Computed values

Calculations on monoclinic MnS2Se2V2 (space group C2/m) (parallel spins) with DFT-HSE06 yield a net magnetic moment μ of 0.72 μB/atom.
With MS1, we obtain for tetragonal Ga3Mn4Nb (space group I4/mmm) a net magnetic moment μ of 1.50 μB/atom.
With WC, we obtain for tetragonal Fe3Ni2 (space group I4/mmm) a net magnetic moment μ of 1.75 μB/atom. Experimentally, Fe0.6Ni0.4 (alloy, Fm-3m) has a saturation moment per atom of 1.78 μB (magnetisation).
With DFT (LDA), we obtain for tetragonal CoIrPtTi (space group P4222) a net magnetic moment μ of 0.35 μB/atom.
Calculations on CaFeOTe (space group P21/m) with DFT-HSE06 yield a net magnetic moment μ of 0.00 μB/atom.
With DFT-HSE06, we obtain for trigonal Ca3FeMn2O9 (space group P3m1) a net magnetic moment μ of 0.27 μB/atom.
With DFT-PBEsol, we obtain for tetragonal Cr2FeGaN (space group P4/mmm) (ε_biax = -1.2% in the (001) plane) a net magnetic moment μ of 0.28 μB/atom.
Calculations on rhombohedral F6RaV (space group R-3m) with LMBJ yield a net magnetic moment μ of 0.12 μB/atom.